Simulation summary

formula & symmetry & theory & bulk modulus [GPa] & measured \\
\hline
rhombohedral Ti₅Zn₂C₃ & R3̄m, #166 & DFT-r2SCAN & 145 & - \\
rock-salt TiN & Fm-3m & DFT-r2SCAN & 297 & bulk modulus 292 GPa \\
hexagonal Sc₂(SeO₃)₃ & P6₃/m, #176 & DFT-r2SCAN & 20 & - \\
hexagonal Sc₄GaN₃ & P6₃/mmc, #194 & DFT-r2SCAN & 151 & - \\
hexagonal Li₂AcPd₃ & P6/mmm, #191 & DFT-r2SCAN & 81 & - \\
orthorhombic Mo₂C & - & r2SCAN+rVV10 & 315 & bulk modulus 307 GPa (by high-pressure x-ray diffraction) \\
La2SnSe & R-3m & r2SCAN+rVV10 & 56 & - \\
Zr3InC2 & P63/mmc & DFT-r2SCAN & 147 & - \\
palmierite-type Ba3Nb2O8 & R-3m & DFT-r2SCAN & 74 & - \\
orthorhombic ErYAl₂O₆ & Pmc2₁, #26 & DFT-r2SCAN & 214 & - \\
AlSiP & P3m1 & DFT-r2SCAN & 91 & - \\
hexagonal Hf₃SiC₂ & P6₃/mmc, #194 & DFT-r2SCAN & 190 & - \\
EuTi2Sb2O & P4/mmm & DFT-r2SCAN & 71 & - \\
orthorhombic Zr₂Zn₂Al & Cmmm, #65 & DFT-r2SCAN & 114 & - \\
monoclinic Ca₃Al₂As₄ & C2/c, #15 & r2SCAN+rVV10 & 56 & - \\
tetragonal Mg₂CrIr₅B₂ & P4/mbm, #127 & DFT-r2SCAN & 232 & - \\
tetragonal BeZnGe₂As₄ & I4̄2m, #121 & DFT-r2SCAN & 74 & - \\
rhombohedral Ti₅CN₄ & R3̄m, #166 & DFT-r2SCAN & 289 & - \\
monoclinic CuGe₂As₃ & Cc, #9 & r2SCAN+rVV10 & 75 & - \\
trigonal Rh₇Ir₂ & P3̄1m, #162 & DFT-r2SCAN & 305 & - \\
cubic Fe₁₀AlB₃ & Fm3̄m, #225 & DFT-r2SCAN & 187 & - \\
cubic Ga₈BiAs₇ & F4̄3m, #216 & DFT-r2SCAN & 67 & - \\
rhombohedral ordered Zr₀.₆₂₅Ti₀.₃₇₅N & R3̄m, #166 & DFT-r2SCAN & 266 & - \\
tetragonal Ta₄FeGa & P4/mcc, #124 & DFT-r2SCAN & 202 & - \\
rock-salt LaN & - & DFT-r2SCAN & 132 & bulk modulus 135 GPa (rocksalt (B1), powder, 300 K, high-pressure XRD) \\
cubic TiMnFe₄ & F4̄3m, #216 & DFT-r2SCAN & 155 & - \\
orthorhombic Mg₄TiN₄ & Cmcm, #63 & DFT-r2SCAN & 138 & - \\
tetragonal Rh₃Ir & I4/mmm, #139 & DFT-r2SCAN & 308 & - \\
monoclinic Ti₃GeO₈ & P2/m, #10 & DFT-r2SCAN & 237 & - \\
Ta2Si & I4/mcm & DFT-r2SCAN & 229 & - \\
hexagonal Zr₆CoBi₂ & P6̄2m, #189 & DFT-r2SCAN & 113 & - \\
orthorhombic KCaAl₂F₉ & C222₁, #20 & DFT-r2SCAN & 48 & - \\